First-principles data

[r2SCAN] orthorhombic RuB2: length of lattice vector a = 2.867 Å, b-axis length = 4.643 Å, lattice parameter c = 4.039 Å, theoretical density = 7.578 g cm⁻³, mean nearest-neighbour (NN) spacing = 1.933 Å [expt.: a = 2.865, b = 4.645, c = 4.045 Å (diffraction, on the paper's own axes), density = 7.567 g/cm³ (X-ray)]
[r2SCAN+rVV10] PtNiSi (P4_2/mmc): product of resistivity and electron mean free path along the c direction = 6.671 10⁻¹⁶ Ω m²
[GFN1-xTB (tight binding)] 1T-NbSe2 (P-3m1), sheared by +1.8% between the [11-20] and [0001] axes (remark: without LO-TO splitting): highest-frequency Γ mode without LO–TO splitting = 273 cm^-1
[PBEsol] Rb4TeSe (P4/mmm): lowest optical phonon frequency at Γ (imaginary shown as negative) = 47.97 cm^-1, ε_∞ (isotropic average) = 3.478, mean long-wavelength refractive index = 1.865, birefringence (n_e − n_o) = 0.004
[RPA@r2SCAN] CdRuNiPb (F-43m): heat of formation = 0.26 eV atom⁻¹
[PBEsol] TaSi2 (Cmcm): lowest optical phonon frequency at Γ (imaginary shown as negative) = 71.98 cm^-1
[PBEsol] WGe2 (I4/mmm): density of states within about 0.4 eV of the Fermi energy = 0.272 states/eV per atom, highest phonon frequency at q = 0 for the cell used in the calculation = 270.2 cm^-1
[PET-OMAD-S (machine-learned potential)] CsIn4I5 (I4/m): V/N = 42.1 Å^3/atom